[revPBE] Rh2Sn [Pnma], (010) surface, 4.2 Å film (remark: doubtful: it includes the strain energy of another functional's geometry): surface energy = 1.2 J/m2
[HSE06 hybrid DFT] In₃PAsSb [Imm2], (100) facet, film thickness 4.4 Å: computed smallest direct gap = 1.713 eV
[PW91] ZnScInO₄ [R3m]: computed band gap = 2.0 eV
[r2SCAN meta-GGA] NbTa₂Hf₂C₅ [Cm], neutral C vacancy (next to 3 Hf and 3 Nb), supercell size: 30 atoms: mean outward shift of the defect site's first shell of neighbours = 0.122 Å, largest shift of a host atom = 0.159 Å
[DFT-LDA] GeBi₂S₂Te₂ [R3m], nanosheet, 2L (remark: doubtful): work function = 5.6 eV
[PBE+D3(BJ)] Ba₂H₃NO₆ [P6̄2m]: volume = 13 Å³/atom [expt.: volume = 13.09 Å³/atom (150 K, diffraction)]
[DFT (PBEsol)] AlInScN₃ [P3m1] (remark: doubtful): hole mass (harmonic mean over directions) = 0.686 m_e
[DFT-LDA] TaNbC [P3m1], (112̄0) facet, film thickness 7.8 Å (remark: doubtful: it includes the strain energy of another functional's geometry): surface energy = 3.6 J/m2
[DFT (PBEsol)] ordered Si₀.₅Ge₀.₅ [P6₃/mmc], (0001) facet, H-passivated thin film, t = 6.4 Å: electron affinity = 3.3 eV
[rSCAN] ZnCdMgO₃ [P3m1], neutral O vacancy (next to 1 Mg and 3 Zn), supercell size: 24 atoms: computed widest gap near the Fermi level = 0.300 eV, computed gap between filled and empty levels = 0.300 eV
[WC] SnSi₂Ge₃ [P3m1]: computed gap between filled and empty levels = 0.000 eV
[optB88-vdW] RhO2 [P42/mnm]: density of states within about 0.2 eV of the Fermi level = 0.663 states/eV per atom
[PBE+D3(BJ)] In4Se3S [C2/m], sheet, 1 layer: computed band gap = 1.7 eV
[r2SCAN meta-GGA] Zn₂CaSb₂ [P3̄m1], (101̄1) facet, film thickness 10.4 Å (remark: doubtful: it includes the strain energy of another functional's geometry): surface energy = 0.4 J/m2
[GFN1-xTB (tight binding)] ordered Si₀.₈₇₅Ge₀.₁₂₅ [Cm]: computed band gap = 0.3 eV
[DFT (PBEsol)] ordered PbZr₀.₅Ti₀.₅O₃ [Amm2], (010) facet, film thickness 16.0 Å: surface energy = 0.8 J/m2